DFT results

MACE-MPA-0+D3(BJ) (machine-learned potential) gives BiTaO4 (Cmmm, orthorhombic) an average volume per atom of 14.3 Å3/atom. Measurements on BiTaO4 (Pnna) find a volume of 13.72 Å³/atom (diffraction). r2SCAN+rVV10 predicts that TiN (P63/mmc) has a DOS near E_F (about ±0.2 eV) of 0.471 states/eV per atom and an average Fermi velocity of 5.007 10⁵ m/s. PBE predicts that ZnPbPSb (I212121, orthorhombic) has an E_form of 0.05 eV atom⁻¹. PET-OMAD-S (machine-learned potential) predicts that HfNbSi4 (F222) has an average volume per atom of 15.1 Å3/atom. PBE0@PBE predicts that ZnSnO3 (R32, rhombohedral) has a computed minimum vertical band gap of 3.778 eV. As measured, ZnSnO3 (R-3) has a band gap of 3.7 eV (powder, optical absorption). WC predicts that SnGe (P3m1, trigonal) has a computed energy gap of 0.00 eV. rev-vdW-DF2 predicts that W3MoSe4Te4 (Pmm2, orthorhombic) has a computed minimum vertical band gap of 0.891 eV. PBEsol gives Ag2CuSn (Pm, monoclinic) a lattice parameter along the a axis of 5.051 Å, a unit-cell edge length b of 4.577 Å, a length of lattice vector c of 5.817 Å, a mass density of 9.829 g/cm^3, a ⟨d_NN⟩ of 2.796 Å and a β (conventional cell) of 90.25 °. PBE+D3 gives GaBP2 (R3m, rhombohedral) an average volume per atom of 15.9 Å3/atom. PBE gives ZrTi3O8 (P-4m2, tetragonal) (at a pressure of 12 GPa) a change in cell volume of -6.173 %. PET-OMat-S (machine-learned potential) predicts that RuSbAs (Pmn21) (+1% biaxial strain in the (010) plane) has a strain energy per atom of 2.677 meV/atom and a half-trace of the in-plane stress tensor (compression negative) of 2.153 GPa. RPBE gives B2NP (P-4m2) an average electron effective mass of 0.31 m_0. r²SCAN gives a sheet of Ga6Se5S a ⟨d_NN⟩ of 2.425 Å, a vertical distance between the top and bottom atoms of 4.796 Å, a lattice parameter along the a axis of 3.741 Å, a unit-cell edge length b of 19.42 Å and an average distance from the Ga site to its 4 nearest neighbors of 2.441 Å. PBE+D3(BJ) predicts that B4N3P (Imm2) has a lowest q = 0 optical phonon frequency ν_opt (minus sign if imaginary) of -197.7 1/cm. LDA+U+SOC predicts that half-Heusler TiCoSb (at a pressure of 6 GPa) has an average electron effective mass of 1.65 m_0. BLYP gives ZnO (F-43m, cubic) an average volume per atom of 12.7 Å3/atom. When ZnO (P63mc) is measured, the volume is 11.90 Å³/atom (293 K, diffraction). PBE gives WMoO6 (P4/mmm, tetragonal) an E_form of -1.98 eV atom⁻¹. PW91 predicts that NaLiTiCoO4 (Cm) (+1.5% shear strain between [001] and [010]) has a maximum spin magnetic moment on a single atom of 2.519 μB. PBEsol gives PtAg3 (Pm-3m, cubic) a lattice parameter along the a axis of 4.008 Å, a mass density of 13.38 g/cm^3, a ⟨d_NN⟩ of 2.834 Å, a minimum first-shell distance around Ag of 2.834 Å and a longest center-to-vertex distance in the Ag coordination polyhedron of 2.834 Å. LDA predicts that Pb8S2Se3Te3 (Pmm2, orthorhombic) (+1% uniaxial deformation along [001]) has a strain energy per atom of 0.677 meV/atom and a stress along the uniaxial loading direction (positive for tension) of 0.730 GPa. r²SCAN gives BaSrRu2O6 (Amm2, orthorhombic) (remark: doubtful: it includes the strain energy of another functional's geometry) an E_form of -1.91 eV atom⁻¹. EAM (force field) predicts that TiMoCoAl (Pmmm, orthorhombic) (remark: doubtful: it relaxed to a cell whose proportions differ from the given one's by over 8%) has a Voigt–Reuss–Hill shear modulus of 29.40 GPa, an isotropic Young's modulus in the Voigt–Reuss–Hill (VRH) scheme of 81.38 GPa, a Poisson's ratio (Voigt–Reuss–Hill average) of 0.384, a polycrystalline P-wave velocity of 5.055 km s⁻¹, a v_t (polycrystal) of 2.193 km s⁻¹ and a Debye characteristic temperature from elastic data of 295.2 K. PBE gives CuO (P63mc) a DOS near E_F (about ±0.2 eV) of 1.204 states/eV per atom, an average Fermi velocity of 2.171 10⁵ m/s, a Voigt–Reuss–Hill shear modulus of 19.81 GPa, an isotropic Young's modulus in the Voigt–Reuss–Hill (VRH) scheme of 56.52 GPa, a stiffness matrix element C11 of 141.9 GPa and a stiffness matrix element C12 of 109.3 GPa. Measurements on CuO (C2/c) find a shear modulus of 47 GPa (polycrystal, measured elastic data extrapolated to full density) and a Young's modulus of 125 GPa (polycrystal, measured elastic data extrapolated to full density). PBE+D3 gives Li2PbSn (P4/mmm, tetragonal) an average volume per atom of 20.7 Å3/atom. PBE gives Ba2SbI (P3m1, trigonal) an average volume per atom of 53.3 Å3/atom. PBE predicts that tetragonal SrTiO3 (I4/mcm) (-1.2% biaxial strain in the (001) plane) (remark: doubtful) has an average electron effective mass of 0.65 m_0. In experiments on unstrained SrTiO3 (I4/mcm), the electron mass is 1.5 m_e (single crystal, quantum oscillations). LDA predicts that TaNiSi (F-43m) has a lowest q = 0 optical phonon frequency ν_opt (minus sign if imaginary) of 247.9 1/cm. SevenNet-l3i5 (machine-learned potential) predicts that ScB3N4 (Cm, monoclinic) has an average volume per atom of 8.5 Å3/atom. PBE+D3(BJ) predicts that CuInBr4 (C2/m) has a minimum first-shell distance around In of 2.645 Å and a longest center-to-vertex distance in the In coordination polyhedron of 2.756 Å. PET-OMat-S (machine-learned potential) predicts that CoZnO2 (Cm, monoclinic) (-0.75% (001) biaxial strain) has a strain energy per atom of 0.990 meV/atom and a half-trace of the in-plane stress tensor (compression negative) of -1.719 GPa. PBE predicts that Na2BiSbO6 (R3) (+2% biaxial strain in the (0001) plane, other dimensions held) has a half-trace of the in-plane stress tensor (compression negative) of 4.487 GPa. PBE predicts that Co3NiCu2 (Cm, monoclinic) has an average volume per atom of 11.3 Å3/atom.